Simulation summary

PET-MAD-S 1.6 (machine-learned potential) gives Zr₂Nb₃C₂N₃ (space group I4mm, #107) a Voigt–Reuss–Hill shear modulus of 133.2 GPa, a Young's modulus (Voigt–Reuss–Hill average) of 336.4 GPa, an elastic stiffness c11 of 399.8 GPa, an elastic stiffness c12 of 217.4 GPa, an elastic stiffness c13 of 99.19 GPa and an elastic stiffness c33 of 491.4 GPa.
DFT (r2SCAN) gives AuCuV₂Se₄ (gold copper vanadium selenide) (space group P-6m2, #187) a DOS within ~0.2 eV of EF of 0.507 states/eV per atom.
PBEsol+D3(BJ) predicts that CsCl-type LaZn (space group Pm-3m) has a calculated band-gap energy of 0.00 eV. Experiment gives it a band gap of 0 eV (B2, a metal, no gap).
DFT-PBE gives hcp Ru (space group P63/mmc) a DOS within ~0.2 eV of EF of 0.817 states/eV per atom and an average vF of 6.661 10⁵ m/s.
DFT-PBE predicts that wurtzite GaP (space group P6₃mc, #186) has a θD^el of 426.1 K. Experimentally, GaP (F-43m) has a Debye temperature of 446 K (300 K).
rev-vdW-DF2 gives HfSSe (space group P3m1, #156) (+1.5% isotropic strain within the (0001) plane) a softest optical mode frequency at q = 0 (negative if unstable) of 105.4 cm-1.
r2SCAN+rVV10 predicts that AlB₂N₃ (space group C2/m, #12) (under 1.5 GPa pressure) has a maximum distance from N to its first-shell neighbors of 1.507 Å and a dilatation ΔV/V of -3.668 %.
GW (G0W0@PBE) predicts that HfSiO₄ (space group F-43m, #216) has a calculated direct gap Eg,dir of 7.034 eV.
DFT (r2SCAN) gives β-Si₃N₄ ((10-10) in-plane biaxial strain of -2.4%, no out-of-plane cell relaxation) an ε∞ (isotropic average) of 3.969. Measurements on unstrained Si3N4 (P63/m) find an electronic permittivity of 4.
DFT-PBE gives PbCd₂SSe₂ (space group P-3m1, #164) (+2.4% isotropic strain within the (0001) plane) a volume of 25.2 Å^3/atom.
PBE0@PBE gives InGaAl₂N₄ (indium gallium aluminum nitride) (space group P-42m, #111) a calculated band-gap energy of 3.72 eV.
DFT-PBEsol gives the Mo-Al compound MoAl₄ (space group Immm, #71) (under 2 GPa pressure) a total magnetic moment per atom of 0.08 μB per atom.